At the evGW@r²SCAN level, SnZrPb₂O₆ (space group Pmm2, #25) (biaxially strained by +2% in the (001) plane, cell otherwise fixed) shows a calculated smallest direct gap of 4.044 eV.
According to HSE12s, TiCu₂Te₃ (space group P2₁/m, #11) has a calculated smallest direct gap of 0.483 eV.
At the LAK level, Cs₂SiF₆ (space group Fm-3m, #225) shows a calculated smallest direct gap of 7.882 eV.
At the r²SCANh level, Bi₂Ba₂O₅ (space group P2₁/c, #14) (pressurized to 4.5 GPa) shows a calculated smallest direct gap of 2.901 eV.
At the B1WC level, Hg₃BeSe₂Te₂ (space group Cmm2, #35) shows a calculated smallest direct gap of 0.909 eV.
At the mBEEF level, Br (space group I-43m, #217) shows a calculated smallest direct gap of 1.799 eV.
According to DFT-HSE06, AlLiSe₂ (space group I-42d, #122) has a calculated smallest direct gap of 3.948 eV. In experiments on AlLiSe2 (Pna21), the band gap is 3.6 eV (powder, optical band gap).
At the HSE06@PBE level, SnKSb (space group P6₃mc, #186) shows a calculated smallest direct gap of 0.495 eV.
At the DFT (LDA) level, Zn₂CdMgS₄ (space group R3m, #160) (biaxial ε_∥ = +1.5%, (0001) plane) shows a calculated smallest direct gap of 1.591 eV.
At the GW (G0W0 from r²SCAN) level, MoS2 (space group P-6m2) shows a calculated smallest direct gap of 2.173 eV and a median energy of the optical transitions of 4.719 eV.
According to HSE12s, PbSnBe₂As₄ (space group I-4, #82) (pressurized to 4 GPa) has a calculated smallest direct gap of 0.842 eV.
At the DFT-PBEsol level, AlAgSiS₄ (space group I-4, #82) shows a calculated smallest direct gap of 2.970 eV.
According to DFT-r2SCAN, Cd₃SnS₄ (space group Pm, #6) has a calculated smallest direct gap of 1.790 eV.
At the DFT-PBEsol level, AlBi₃O₆ (space group R3, #146) (pressurized to 9 GPa) shows a calculated smallest direct gap of 1.927 eV.
According to DFT-HSE06, Ag6PNbS8 (space group P-4m2) has a calculated smallest direct gap of 2.696 eV.
At the DFT-HSE06 level, AuCa₂O₂I (space group R-3m, #166) (biaxially strained by +1.5% in the (10-10) plane, cell otherwise fixed) shows a calculated smallest direct gap of 3.639 eV and a median energy of the optical transitions of 7.732 eV.
According to WC, AlGa₃PAs₃ (space group P3m1, #156) has a calculated smallest direct gap of 0.788 eV.
According to DFT (LDA), YIn₂BiTe₆ (space group Cm, #8) (in the BiIn₂SbTe₆ lattice) (remark: doubtful: the gap is so narrow that the bands may be crossed or inverted) has a calculated smallest direct gap of 0.400 eV.
According to CAM-B3LYP, wolframite TaInO₄ (space group P2/c, #13) has a calculated smallest direct gap of 8.644 eV.
According to DFT-HSE06, CuC₂N₃ (space group Pnma, #62) (biaxially strained by +2% in the (001) plane, cell otherwise fixed) (remark: doubtful: the cell isn't fully relaxed) has a calculated smallest direct gap of 4.789 eV, an energy relative to the unstrained cell of 0.367 meV/atom and a mean in-plane stress, positive in tension of 0.379 GPa.
At the DD-r²SCANH level, TiHfBiKO₆ (space group F-43m, #216) shows a calculated smallest direct gap of 2.683 eV.
At the DFT-r2SCAN level, FeSeO (space group P2₁/c, #14) (pressurized to 20 GPa) shows a calculated smallest direct gap of 1.273 eV.
According to DFT-r2SCAN, Sn₂PbBaO₆ (space group R32, #155) has a calculated smallest direct gap of 2.268 eV.
According to GW (G0W0 from r²SCAN), C₁₀H₁₂N₂ (space group P2₁/c, #14) (pressurized to 1.5 GPa) has a calculated smallest direct gap of 6.221 eV.